Calculated properties

revPBE predicts that the (11-20) surface of MgPbSSe (space group R3m) (8.1 Å film) has an electron affinity of 3.08 eV. LDA gives the orthorhombic ordered Si₀.₅Ge₀.₅(100) surface (space group Pmma) (9.9 Å film, hydrogen-capped) an electron affinity of 3.67 eV. HSE06 gives the tetragonal ordered Sc₀.₅In₀.₅N(110) surface (space group P4/mmm) (9.1 Å film) an electron affinity of 3.29 eV. HSE06@PBE gives the (110) surface of sinoite (Si₂N₂O) (4.7 Å film) an electron affinity of 2.95 eV. revPBE+D3(BJ) gives a two-dimensional crystal of monoclinic SnGeS₂Se₂ (space group Pm) (3 layers) (remark: doubtful) an electron affinity of 5.33 eV. PBEsol gives the (100) surface of SnO2 (space group I4/m) (10.7 Å film) an electron affinity of 6.44 eV. Measurements on SnO2 (P42/mnm) find an electron affinity of 4.45 eV. r2SCAN predicts that the trigonal Nb₃VC₂(11-20) surface (space group P3m1) (9.3 Å film) has an electron affinity of 3.29 eV. PBEsol gives the cubic Cs₂PtI₆(111) surface (space group Fm-3m) (6.5 Å film) an electron affinity of 4.53 eV. PBE0@PBE predicts that the α-Al₂O₃(0001) surface (4.4 Å film) has an electron affinity of 1.52 eV. Experimentally, Al2O3 (phase not stated) has an electron affinity of 1.92 eV. r2SCAN+D3(BJ) gives the monoclinic In₂GaAsP₂(010) surface (space group Cc) (18.5 Å film) an electron affinity of 4.03 eV. vdW-DF-cx predicts that the wurtzite GaN(10-10) surface (5.5 Å film) has an electron affinity of 3.73 eV. Measurements on it find an electron affinity of 4.06 eV ((10-10) face, scanning tunnelling spectroscopy in vacuum). LDA gives the tetragonal In₄GaAs₂Bi₃(100) surface (space group I-4m2) (4.6 Å film) an electron affinity of 4.41 eV. r2SCAN gives a two-dimensional crystal of rhombohedral GeBi₂Te₄ (space group R3m) (2 layers) (remark: doubtful) an electron affinity of 4.18 eV. PBE+D3(BJ) predicts that a sheet of In2SeS (space group R3m) (4 layers) (remark: doubtful) has an electron affinity of 5.17 eV. PBE+D3 predicts that the tetragonal BiCuSeO(100) surface (space group P4/nmm) (7.9 Å film) has an electron affinity of 3.86 eV. PBE gives the monoclinic YScIn₂N₄(010) surface (space group Cm) (8.3 Å film) an electron affinity of 3.78 eV. LDA predicts that a two-dimensional crystal of graphite (C) (space group P6₃/mmc) (4 layers) has an electron affinity of 4.74 eV. Experiment gives C (graphite, P63/mmc) an electron affinity of 4.6 eV (approximate value). PBEsol gives the monoclinic ordered Hf₀.₅Ti₀.₅S₂(010) surface (space group Pc) (11.9 Å film) an electron affinity of 5.36 eV. HSE06@PBE gives the (11-20) surface of MgZnO2 (space group R-3m) (9.0 Å film) an electron affinity of 3.35 eV. PBEsol predicts that a (110)-oriented film of MgO (about 12 Å thick, with Zn for the outermost Mg) has an electron affinity of 4.48 eV. PBE gives a two-dimensional crystal of trigonal MoSeTe (space group P-3m1) (3 layers) (remark: doubtful) an electron affinity of 3.68 eV. r2SCAN predicts that the (110) surface of 3C-SiC (space group F-43m) (9.3 Å film, hydrogen-capped) has an electron affinity of 2.86 eV. PBEsol predicts that the rhombohedral ordered Sc₀.₅Al₀.₅N(11-20) surface (space group R-3m) (7.6 Å film) has an electron affinity of 3.07 eV. PBEsol gives a (11-20)-oriented film of CsBiF₆ (about 8 Å thick, with Cl for the outermost F) an electron affinity of 5.94 eV. r2SCAN predicts that the orthorhombic Mg₃Se₂S(010) surface (space group Cmc2₁) (10.8 Å film) has an electron affinity of 3.13 eV. r2SCAN gives the w-InN(11-20) surface (7.1 Å film) an electron affinity of 4.76 eV. Measurements on InN (P63mc) find an electron affinity of 5.8 eV (approximate). r2SCAN predicts that the trigonal Sn₂Si₃C₄Ge(11-20) surface (space group P3m1) (6.9 Å film) has an electron affinity of 4.44 eV. PBEsol gives a two-dimensional crystal of CrCl₃ an electron affinity of 4.75 eV. LDA predicts that a sheet of Sb2Te3 (space group Pnma) (2 layers) has an electron affinity of 4.37 eV. PBEsol predicts that the orthorhombic ordered InP₀.₅As₀.₅(100) surface (space group Pmn2₁) (6.4 Å film) has an electron affinity of 4.49 eV. rev-vdW-DF2 predicts that a two-dimensional crystal of monoclinic Sn₂Ge₂SSe₃ (space group Pm) (2 layers) (remark: doubtful) has an electron affinity of 4.26 eV. HSE06@PBE gives the monoclinic In₂GaAlN₄(010) surface (space group Cm) (8.4 Å film) an electron affinity of 4.35 eV.